Calculated properties

1. CrB-type calcium monosilicide (Cmcm): r²SCAN (remark: doubtful: it includes the strain energy of another functional's geometry) ΔE_f -0.6 eV atom⁻¹ [observed: formation enthalpy = -99.21 kJ/mol (powder, 298 K, Knudsen effusion mass spectrometry and microbalance)]
2. TlBiCl4 (Cmmm): PET-MAD-S 1.6 (machine-learned potential) ΔE_f -1.2 eV atom⁻¹
3. AuCuSn2 (P-3m1): optB88-vdW (remark: doubtful: it includes the strain energy of another functional's geometry) ΔE_f 0.0 eV atom⁻¹
4. 3R-MoSSe (R3m), two-dimensional structure, 1-layer: revTPSS (remark: doubtful: it includes the strain energy of another functional's geometry) ΔE_f -0.8 eV atom⁻¹
5. In2AlGaO6 (R3): r²SCAN+D3(BJ) ΔE_f -2.2 eV atom⁻¹
6. Ti2SiGe (Cmmm): GGA-PBEsol ΔE_f -0.6 eV atom⁻¹
7. ZrGeSi (F222): LDA ΔE_f -0.6 eV atom⁻¹
8. GaAlAs2 (Cm): GGA-PBEsol ΔE_f -0.4 eV atom⁻¹
9. TiMoN (I4_1md): r²SCAN ΔE_f -0.9 eV atom⁻¹
10. AgCuAs2Te2 (Pmn2_1): GGA-PBE ΔE_f 0.0 eV atom⁻¹
11. Ba2CaB2O6 (C2/m): SevenNet-l3i5 (machine-learned potential) ΔE_f -2.9 eV atom⁻¹
12. AgAu4CuSn6 (R3): PET-OMAD-S (machine-learned potential) ΔE_f -0.1 eV atom⁻¹
13. Hf2SSe3 (P-3m1), sheet, 1 layer: PET-OMat-S+D3(BJ) (machine-learned potential) ΔE_f -1.3 eV atom⁻¹
14. Ti2Pd3Si2 (R3m): PET-OMat-S (machine-learned potential) ΔE_f -0.6 eV atom⁻¹
15. vacancy-ordered double perovskite cesium hexaiodostannate: GGA-PBE (remark: doubtful: it includes the strain energy of another functional's geometry) ΔE_f -1.0 eV atom⁻¹
16. In4Se3S (Pm-3m): SCAN (remark: doubtful: it includes the strain energy of another functional's geometry) ΔE_f -0.5 eV atom⁻¹
17. beta-Ga2O3 (C2/m): PBE+D4 (remark: doubtful: it includes the strain energy of another functional's geometry) ΔE_f -1.9 eV atom⁻¹ [observed: formation enthalpy = -259.9 kcal/mol, or -2.254 eV/atom (298 K)]
18. SnGeSi2O8 (P1): PBE+D3(BJ) ΔE_f -2.2 eV atom⁻¹
19. hexagonal gallium telluride: PET-MAD-S 1.6 (machine-learned potential) (remark: doubtful: it includes the strain energy of another functional's geometry) ΔE_f -0.5 eV atom⁻¹ [observed: GaTe (C2/m): formation enthalpy = -78.8 kJ/mol, or -0.40835 eV/atom (298 K, calorimetry)]
20. Al2SeS (R3m): PBE+D3 (remark: doubtful: it includes the strain energy of another functional's geometry) ΔE_f -0.8 eV atom⁻¹
21. Mo2SeTe3 (P21/m): rev-vdW-DF2 ΔE_f -0.3 eV atom⁻¹
22. SrPdPt4 (P-6m2): MACE-MPA-0 (machine-learned potential) ΔE_f -0.5 eV atom⁻¹
23. Ti2NbVO8 (P1): GGA-PBEsol ΔE_f -2.8 eV atom⁻¹
24. CoFe (Cmmm): GGA-PBEsol ΔE_f 0.0 eV atom⁻¹
25. Al4As3P (P-43m): MACE-MPA-0 (machine-learned potential) ΔE_f -0.5 eV atom⁻¹
26. RbNaS3 (Cmc2_1): optB88-vdW ΔE_f -1.0 eV atom⁻¹
27. dicalcium nitride (R-3m): PET-OMAD-S (machine-learned potential) ΔE_f -0.8 eV atom⁻¹
28. Au2AgSn (P-6m2): GGA-PBE (remark: doubtful: it includes the strain energy of another functional's geometry) ΔE_f 0.0 eV atom⁻¹
29. Sn2Ge3Si3 (P3m1): LDA ΔE_f 0.1 eV atom⁻¹
30. diindium pentatelluride (Cmc2_1): r²SCAN+D4 (remark: doubtful: it includes the strain energy of another functional's geometry) ΔE_f -0.3 eV atom⁻¹ [observed: In2Te5 (phase not stated): formation enthalpy = -191.7 kJ/mol]
31. WMo3Se8 (Pmm2): LDA (remark: doubtful: it includes the strain energy of another functional's geometry) ΔE_f -0.7 eV atom⁻¹
32. rhombohedral antimony triiodide (R-3): r²SCAN+D3(BJ) ΔE_f -0.6 eV atom⁻¹ [observed: formation enthalpy = -23 kcal/mol (BiI3 type, 298 K)]